Calculated properties

Nb2CO (R-3m) | rSCAN (remark: doubtful: it includes the strain energy of another functional's geometry) | E_f: -1.4 eV/atom
cubic Rb2KGaF6 | WC | atomic volume: 17 Å³ per atom
BiSb (Pm-3m) | r2SCAN | lattice parameter along the a axis: 3.883 Å | crystallographic density Dx: 9.384 g/cc | ⟨dNN⟩: 3.362 Å [expt.: BiSb (R-3m): density = 8.392 g/cm³ (284.15 K, specific gravity of Bi-Sb alloy)]
ordered Pt2In0.5Ga0.5 (P-6m2) | PBE | N(E) within ~0.2 eV of EF: 0.283 states/eV per atom
MnCoNi6 (Pmm2) | r2SCAN | N(E) within ~0.2 eV of EF: 0.893 states/eV per atom | spin polarisation of the electronic states near the Fermi level: -68.87 % | maximum atom-resolved spin moment: 3.536 Bohr magnetons
Cd2Bi2Se5 (P-3m1) | HSE06 | theoretical minimum direct energy gap: 0.897 eV
CdZnSSe (Pmm2), at 1.5 GPa | PBE | CBM effective mass: 0.12 m₀
V2MoRu3Si3 (Amm2) | PET-OMAD-S (machine-learned potential) | K0: 233 GPa
spinel Sn3N4 (Fd-3m) | optB88-vdW | atomic volume: 14 Å³ per atom
GeO2 (Fddd) | rigid-ion Morse (force field) | atomic volume: 17 Å³ per atom [expt.: GeO2 (P42/mnm): volume = 9.22 Å³/atom (diffraction)]
monoclinic WO3 (P21/c), biaxial ε∥ = +4.5%, (001) plane | PBE | lattice parameter along the a axis: 8.090 Å | b lattice parameter: 7.893 Å | c-axis lattice parameter: 7.485 Å | crystallographic density Dx: 6.444 g/cc | ⟨dNN⟩: 1.813 Å | minimum first-shell coordination distance d_min of O: 1.775 Å [expt.: WO3 (monoclinic, P21/c): a = 7.297, b = 7.528, c = 7.68 Å (powder, P21/n setting, XRD Rietveld refinement, on the paper's own axes); unstrained WO3 (P21/c): density = 7.16 g/cm³]
ordered Sn0.5Ge0.25Si0.25O2 (Cmmm) | PBEsol (remark: without LO-TO splitting) | maximum zone-center phonon frequency (no LO-TO splitting): 801 cm⁻¹
HfZrTiSiO8 (I-4m2), biaxial ε∥ = +1%, (110) plane | MACE-MPA-0 (machine-learned potential) | elastic strain energy: 2.039 meV/atom | average of the two in-plane principal stresses (tension taken as positive): 2.736 GPa
In2GaSb3 (P3m1) | PBE+SOC (remark: doubtful) | N(E) within ~0.2 eV of EF: 0.029 states/eV per atom
Ge3SSeTe (I4mm) | PBEsol | atomic volume: 23 Å³ per atom
ZrNbSiGe (Pmm2) | PBE | N(E) within ~0.2 eV of EF: 0.521 states/eV per atom